Simulation summary

At the optB88-vdW level, Fe1 Na1 O6 Sn2 in C2/c, monoclinic (remark: not the ground state) shows a net magnetic moment of 0.50 μB per atom. According to DFT-r2SCAN, Li2MnN2 in P-3m1 has a largest spin moment on one atom of 2.679 μB. At the DFT-PBEsol level, Al8 Fe4 Gd1 in I4/mmm, tetragonal (biaxially strained by -1.6% in the (001) plane) shows a lattice constant a of 8.499 Å, a lattice constant c of 4.998 Å, a density of 5.487 g/cm³, a mean distance to the nearest neighbour of 2.540 Å, a shortest distance from Al to its first shell of neighbours of 2.477 Å and a longest distance from Al to its first shell of neighbours of 3.156 Å. Experimentally, unstrained Al8 Fe4 Gd1 (ThMn12 type, I4/mmm) has a = 8.75, c = 5.01 Å (X-ray diffraction). At the DFT-r2SCAN level, rock-salt lithium hydride ([110] axis strained uniaxially by +3%) shows an energy relative to the unstrained cell of 2.058 meV/atom and a uniaxial stress, positive in tension of 2.657 GPa. At the PBE+U level, K1 O6 Sc1 Ti2 in Amm2, orthorhombic (using the KScZr2O6 cell parameters) (remark: doubtful) shows a mean electron effective mass of 4.21 electron masses. At the PET-OMAD-S (machine-learned potential) level, tetragonal zirconium oxysulfide in P4/nmm, tetragonal ([110] axis strained uniaxially by -2%) (remark: without LO-TO splitting) shows a highest zone-center phonon frequency of 595 cm⁻¹. At the DFT-PBEsol level, Ga1 O6 Sr2 V1 in Fm-3m, cubic shows a lowest optical phonon at the zone centre (negative if imaginary) of -27.25 cm⁻¹, a mean electronic relative permittivity of 6.343, a long-wavelength refractive index (mean over directions) of 2.519 and a birefringence (extraordinary less ordinary index) of 0.000. According to DFT-r2SCAN, ordered Cd0.5Hg0.5S in P-4m2, tetragonal has a volume of 25.8 Å³ per atom. According to DFT-r2SCAN, Cd8 S3 Se2 Te3 in Pm, monoclinic (remark: doubtful: it includes the strain energy of another functional's geometry) has a formation energy of -0.66 eV per atom. At the DFT-PBE level, Bi2GaInS6 in P-6m2 shows a theoretical smallest direct gap of 0.806 eV. At the HSE06+D3(BJ) level, hexagonal barium vanadium sulfide in P6_3/mmc, hexagonal shows a largest spin moment on one atom of 1.312 μB. At the PET-MAD-S 1.6 (machine-learned potential) level, B1 cesium bromide shows a volume of 48.9 Å³ per atom. At the DFT-PBEsol level, zabuyelite (Li2CO3) in C2/c (-0.75% biaxial strain in the (100) plane) shows a mean electron effective mass of 1.79 electron masses. At the DFT-r2SCAN level, Ga2 N5 Sc2 Y1 in Imm2, orthorhombic ([001] axis strained uniaxially by -0.8%) shows a hole mass (harmonic mean over directions) of 0.437 m_e, an energy relative to the unstrained cell of 0.734 meV/atom and a uniaxial stress, positive in tension of -2.652 GPa. According to DFT-PBEsol, As2 In3 N1 in Imm2, orthorhombic (biaxially strained by +1% in the (001) plane) has a longest distance from As to its first shell of neighbours of 2.650 Å and a strain normal to the (001) plane of -1.313 %. At the r²SCAN+rVV10 level, Sr2ZrPbO6 in Amm2 shows a theoretical band gap of 1.31 eV. At the PBE+D3(BJ) level, Se4 Ta1 W1 in Pmmn, orthorhombic ([001] axis strained uniaxially by +2%) shows a lattice constant a of 3.340 Å, a lattice constant b of 12.63 Å, a lattice constant c of 5.927 Å, a density of 9.044 g/cm³, a mean distance to the nearest neighbour of 2.558 Å and a shortest distance from Se to its first shell of neighbours of 2.551 Å. When unstrained W0.50Ta0.50Se2 (alloy, CdCl2 type, R-3m) is measured, the density is 8.999 g/cm³ (powder, X-ray density). At the PBE+D3(BJ)+U level, Eu1 Sr1 in Cmmm, orthorhombic (+1.5% [010]/[001] shear strain) shows a density of states within about 0.4 eV of the Fermi level of 1.078 states/eV per atom and a largest spin moment on one atom of 6.837 μB. At the GW (G₀W₀@PBE) level, ordered Hf0.5Zr0.5O2 in Pc, monoclinic ([010] axis strained uniaxially by +1.6%) shows a theoretical smallest direct gap of 5.830 eV. According to PET-OMat-S (machine-learned potential), Cu3 Ir3 V2 in P-4m2, tetragonal has a formation energy of -0.13 eV per atom. At the DFT-PBEsol level, sylvanite AuAgTe4 (uniaxially strained by +1.5% along [010], zero transverse strain) (remark: without LO-TO splitting) shows a highest zone-center phonon frequency of 170 cm⁻¹. When unstrained AuAgTe4 (P2/c) is measured, the highest zone-centre phonon is 158 cm⁻¹ (300 K, polarized Raman). According to DFT-PBE, ordered Hf0.25Ti0.75O2 in Cmmm, orthorhombic has a lattice constant a of 6.622 Å, a lattice constant b of 6.666 Å, a lattice constant c of 6.078 Å, a density of 5.572 g/cm³, a mean distance to the nearest neighbour of 1.976 Å and a shortest distance from Ti to its first shell of neighbours of 1.954 Å. At the HSE06@PBE level, Au2 S4 Sr1 in I4_1/a, tetragonal shows a theoretical band gap of 1.71 eV. At the DFT (LDA) level, Au4 Mg1 S6 in R-3m, rhombohedral shows a volume of 24.2 Å³ per atom. At the PBE+D3(BJ) level, InVTe4 in P21/m (no spin) shows a volume of 26.4 Å³ per atom. At the SevenNet-l3i5 (machine-learned potential) level, O9 Pb2 Sr1 Zr3 in P4/mmm, tetragonal shows a volume of 14.9 Å³ per atom. According to DFT-PBE, LiAlSn2As4 in I-4 (at 3 GPa) has a lattice constant a of 5.808 Å, a lattice constant c of 11.80 Å, a density of 4.765 g/cm³, a mean distance to the nearest neighbour of 2.475 Å and a mean distance from the As site to its 4 nearest neighbours of 2.532 Å. According to DFT-PBE, MnP-type nickel germanide (+1.12% [100]/[010] shear strain) has a density of states within about 0.2 eV of the Fermi level of 0.277 states/eV per atom. According to DFT-PBE, Ba1 Bi2 Mn2 in I4/mmm, tetragonal ((100) biaxial strain, ε∥ = +3.6%, ε⊥ = 0) has a theoretical smallest direct gap of 0.277 eV. At the DFT-PBEsol level, Hg1 Mn1 Ni2 in Fm-3m, cubic (using the Ni2MnIn cell parameters) shows a lowest optical phonon at the zone centre (negative if imaginary) of 170.7 cm⁻¹. At the HSE06@PBE level, Ba2 Hf1 O4 in I4/mmm, tetragonal ([001] axis strained uniaxially by -2%) shows a theoretical band gap of 5.01 eV. At the DFT-PBE level, Ce2 La1 O3 in P-3m1, trigonal shows a volume of 16.1 Å³ per atom.